PET-OMAD-S (machine-learned potential) gives trigonal Ga$_3$Pt$_2$ [P$\bar{3}$m1] a V/N of 16.3 Å³/atom. As measured, Ga3Pt2 (P-3m1) has a volume of 15.95 Å³/atom (diffraction).
GGA-PBEsol predicts that hexagonal Li$_6$S$_4$Zn [P6$_3$mc] has a V/N of 16.0 Å³/atom.
GGA-PBE gives Ti8Al4CN3 [P2/m] (+1% biaxial strain in the (001) plane) a V/N of 13.6 Å³/atom.
PBE+D3 predicts that monoclinic Cd$_3$HgS$_3$Se [Pm] has a V/N of 26.3 Å³/atom.